Calculated properties

r2SCAN meta-GGA gives bcc Ca an average volume per atom of 43.5 Å^3/atom. In the lab, Ca (Fm-3m) shows a volume of 43.34 Å³/atom (diffraction).

vdW-DF-cx predicts that Sc2InGaSe6 (R3, #146) has a ΘD (elastic) of 239.5 K.

SevenNet-l3i5 (machine-learned potential) predicts that LuTaO4 (Cmmm, #65) (remark: without LO-TO splitting) has a top zone-centre optical mode of 788 cm⁻¹.

PBE+D3 gives InGaBAs3 (P3m1, #156) (remark: doubtful: it includes the strain energy of another functional's geometry) an E_f of 0.05 eV atom⁻¹.